Computed values

According to r2SCAN, Cu2GaS3 in Cc, no. 9 has a shear modulus of 31 GPa and a modulus of elasticity of 83 GPa. When SiS2 (Ibam) is measured, the formation enthalpy is -250 kJ/mol (298 K, thermochemical tables). According to r2SCAN, orthorhombic SiS2 in Ibam has an enthalpy of formation of -0.76 eV/atom. At the r2SCAN level, Sc2ZrGa in P-3m1, no. 164 (remark: the magnetic order is undecided) shows a magnetic moment per atom of 0.22 Bohr magnetons per atom. According to the study of a defect (r2SCAN, along one configuration coordinate), Ni on the Cu site in K4Cu2Te2S in Pbcn, no. 60 has a Huang-Rhys factor of the defect of 16.9 and a RT width of the acceptor PL band of 0.31 eV. At the GW (G₀W₀@r2SCAN) level, NaLi3Cd2In4S10 in P21 (start: r²SCAN) shows a computed energy gap of 3.52 eV. According to r2SCAN, BeCN2 in P-3c1, no. 165 has a computed Eg^dir of 2.52 eV. At the the study of a defect in HSE06 (with r2SCAN's lattice and size correction) level, B on the C site in AlSi2C2N in P3m1, no. 156 shows a depth of the defect donor level from the conduction band edge (HSE06 hybrid functional) of 2.74 eV, a HSE06 defect acceptor level above the VBM of 1.04 eV and a deepest defect energy level above the VBM or below the CBM, whichever is closer (DFT-HSE06) of 1.04 eV. According to r2SCAN, the (112) surface of Ni2GaSi2 in I4/mmm, no. 139 (spin-paired calculation) has an E_surf of 0.52 J m⁻². At the r2SCAN+rVV10 level, Ca4Sn3Te7 in R-3m, no. 166 shows a computed Eg^dir of 1.40 eV. At the r2SCAN+rVV10 level, Bi2Se2S in Pnma shows a V/N of 27.0 A^3/atom. According to r2SCAN, the (121) surface of orthorhombic perovskite scandium chromite has an E_surf of 1.65 J m⁻². According to r2SCAN, PtAg2 in P-3m1 has a V/N of 16.3 A^3/atom.